Simulation summary

## barium tin oxide (Ba2SnO4) (space group I4/mmm), (001) face, 6.7 Å film
PBE results
theoretical smallest direct gap: 2.215 eV

## gallium nitride (GaN), (10-10) face, 8.3 Å film
HSE06@PBE results
theoretical smallest direct gap: 2.863 eV
observed: bulk GaN (wurtzite, P63mc): band gap 3.5 eV (300 K)

## ScGe2SbSe5 (space group P3m1)
LDA results
theoretical smallest direct gap: 0.629 eV

## ordered GaAs0.8Sb0.2(010) surface (space group Cm), 8.1 Å film
PBE results
theoretical smallest direct gap: 1.234 eV

## magnesium cadmium chloride (MgCd2Cl6) (space group P-31m)
GLLB-SC results
theoretical smallest direct gap: 6.422 eV

## wurtzite MgTe(11-20) surface, 6.8 Å film
PW91 results
theoretical smallest direct gap: 2.795 eV
observed: bulk MgTe (β, wurtzite, P63mc): band gap 3.49 eV (direct)

## gallium aluminum oxide (GaAlO3) (space group R-3), (0001) face, 13.3 Å film
PBE results
theoretical smallest direct gap: 3.823 eV
observed: GaAlO3 (alloy, R-3c): band gap 6.45 eV (film, XPS energy-loss onset)

## ordered Ga0.5Al0.5As(010) surface (space group Cm), 10.1 Å film
PBE results
theoretical smallest direct gap: 1.240 eV

## calcium zinc oxide (CaZn3O4) (space group Amm2)
PBEsol results
theoretical smallest direct gap: 1.192 eV

## Al2PAs (space group P3m1)
HSE06 results
theoretical smallest direct gap: 2.627 eV

## ordered In0.5Al0.5P0.5As0.5(11-20) surface (space group P3m1), 8.2 Å film
HSE06@PBE results
theoretical smallest direct gap: 2.213 eV

## P1 S3 Zn1 (space group C2/m)
HSE06 results
theoretical smallest direct gap: 3.557 eV

## Bi1 Sb3 Se1 Te5 (space group Cm), two-dimensional (2D) nanosheet, 1 layer
HSE06 results
theoretical smallest direct gap: 1.346 eV

## HfSSe (space group P2/m), sheet, 2 layers
HSE06@PBE results
theoretical smallest direct gap: 1.443 eV

## tin sulfide (SnS2) (space group I-42d)
HSE06@PBE results
theoretical smallest direct gap: 2.904 eV
observed: SnS2 (CdI2 type, P-3m1): smallest direct gap 2.88 eV (single crystal, forbidden direct transitions, optical absorption)

## MgZn2S2Se (space group I-4m2), (100) surface, 6.0 Å film
HSE06@PBE results
theoretical smallest direct gap: 3.164 eV

## LiNbO3 (space group C2/c), (001) surface, 14.7 Å film
WC results
theoretical smallest direct gap: 2.843 eV
observed: bulk LiNbO3 (R3c): smallest direct gap 3.9 eV (single crystal, 298 K, direct transition)

## Ca1 Cd1 H4 O4 (space group P2/m), two-dimensional (2D) nanosheet, 2 layers
HSE06@PBE results
theoretical smallest direct gap: 4.432 eV

## Ag1 Al1 Se1 Te1(010) surface (space group Cc), 13.2 Å film
HSE06@PBE results
theoretical smallest direct gap: 2.344 eV

## Li4NCl (space group R-3m), (11-20) surface, 5.4 Å film
PBEsol results
theoretical smallest direct gap: 1.470 eV

## Ge1 Sb2 Te4 (space group R3m), two-dimensional (2D) nanosheet, 1 layer
HSE03 results
theoretical smallest direct gap: 0.641 eV

## BiSbTe3 (space group P2/m), sheet, 2 layers
PBE+D3(BJ) results
theoretical smallest direct gap: 0.499 eV

## C2 Pb1 Si1 (space group P3m1)
PBE results
theoretical smallest direct gap: 0.659 eV

## Ca1 Cl1 P1 Sr1 (space group P4/mmm)
HSE06 results
theoretical smallest direct gap: 0.912 eV

## AuScO2 (space group P63/mmc), (10-10) surface, 13.9 Å film
PBEsol results
theoretical smallest direct gap: 1.999 eV

## ordered In0.5Ga0.5N (space group R3m)
vdW-DF-cx results
remark: doubtful: the gap is so narrow that the bands may be crossed or inverted
theoretical smallest direct gap: 0.140 eV
observed: In0.5Ga0.5N (alloy, wurtzite, P63mc): band gap 1.75 eV (film, 295 K, optical absorption)

## Li1 S3 Sb1 Sr1(010) surface (space group P21/c), 12.4 Å film
HSE06@PBE results
theoretical smallest direct gap: 2.027 eV

## ordered Ge0.4Si0.6(001) surface (space group C2/m), 10.7 Å film, hydrogen-capped
HSE06@PBE results
theoretical smallest direct gap: 1.968 eV

## Cu2SO4 (space group Fddd), sheet, 3 layers
PBE0+D3(BJ)-ATM results
theoretical smallest direct gap: 4.101 eV

## As2 Mg1 Si1 (space group Pna21)
HSE06@PBE results
theoretical smallest direct gap: 2.231 eV
observed: As2 Mg1 Si1 (I-42d): band gap 1.83 eV

## α-Ga2O3(0001) surface (space group R-3c), 6.8 Å film
HSE06@PBE results
theoretical smallest direct gap: 4.546 eV
observed: bulk Ga2O3 (α (corundum), R-3c): smallest direct gap 5.3 eV

## In1 S1 Se2 Y1 (space group R3m), two-dimensional (2D) nanosheet, 2 layers
HSE06@PBE results
theoretical smallest direct gap: 2.054 eV